Simulation summary

Crystal & Space group & Case & Theory & Remark & Result & measured \\
\hline
K2CdSiS4 & I-42m, #121 & - & BEEF-vdW & - & stiffness matrix element C13 8.31 GPa; stiffness matrix element C33 88.03 GPa; stiffness matrix element C44 7.78 GPa; ν (Hill average) 0.281; aggregate compressional wave velocity VP 3.831 km s⁻¹; vt (polycrystal) 2.114 km s⁻¹ & - \\
Au3Ag2In & P-6m2 & +1.5% shear strain between [11-20] and [0001] & r2SCAN & - & N(E) within ~0.2 eV of EF 0.264 states/eV per atom; strain energy 0.500 meV atom⁻¹; tangential stress 0.505 GPa & - \\
Li2AgSn & Fm-3m, #225 & - & SCAN & - & N(E) within ~0.2 eV of EF 0.273 states/eV per atom; Fermi-surface average of vF 11.28 10⁵ m/s & - \\
Au2ScF5 & Immm, #71 & at 6 GPa & LDA & - & theoretical electronic band gap 0.00 eV & - \\
Mo2RhAg & Pmmm, #47 & - & PBEsol & - & volume 15.0 Å^3/atom & - \\
PbBiVO5 & P-1 & - & r2SCAN & doubtful: two programs disagree under PBEsol & lattice constant a 5.861 Å & a = 5.609, b = 7.111, c = 7.298 Å (298 K, X-ray and neutron diffraction, on the paper's own axes) \\
double perovskite NaLa2TaO6 & - & +2% uniaxial strain along [100] & PBEsol & - & volume 13.8 Å^3/atom & - \\
CsCl-type CoSi & - & +4.5% shear strain between [001] and [110] & PET-OMat-S (machine-learned potential) & - & softest optical mode frequency at q = 0 (negative if unstable) 218.1 cm-1 & - \\